Simulation summary

Formula  Space group  System  Method  Remark  top zone-centre optical mode [1/cm]  expt.
orthorhombic HfIr₂  No. 65  -  DFT-PBEsol  without LO-TO splitting  186  -
Cu2ZnZrSe4  I-4  -  PET-OMAD-S (machine-learned potential)  without LO-TO splitting  261  -
PbRuTeO6  P312  at 2.5 GPa  vdW-DF2  without LO-TO splitting  600  -
hexagonal Ge₆ScZr₂  No. 191  -  DFT-PBEsol  without LO-TO splitting  246  -
orthorhombic Al₂Mn₃Ti₆Tl  No. 65  constrained to the Ti₆Mn₃TlIn₂ lattice  PET-OMat-S (machine-learned potential)  without LO-TO splitting  278  -
1T-NbSe₂  No. 164  +1.8% [112̄0]/[0001] shear strain  r2SCAN+D3(BJ)  without LO-TO splitting  311  -
cubic ScW₄Zr  No. 216  -  PET-OMAD-S (machine-learned potential)  without LO-TO splitting  263  -
tetragonal BaNi₄Si₄Sr₃  No. 107  -  PET-MAD-S 1.6 (machine-learned potential)  without LO-TO splitting  345  -
orthorhombic BiCdInMg  No. 47  ε_[001] = -2.4%, uniaxial  DFT-r2SCAN  without LO-TO splitting  168  -
open-framework Si (Si24)  -  (010) in-plane biaxial strain of +0.5%  GFN1-xTB (tight binding)  without LO-TO splitting  472  unstrained Si (Fd-3m): highest zone-centre phonon = 520 cm⁻¹ (Raman scattering)
cubic BN  No. 216  +1.5% [110]/[001] shear strain  DFT (LDA)  without LO-TO splitting  1097  unstrained BN (F-43m): highest zone-centre phonon = 1054 cm⁻¹
monoclinic Br₆TiTl₂  No. 12  -  PET-MAD-S 1.6 (machine-learned potential)  without LO-TO splitting  249  -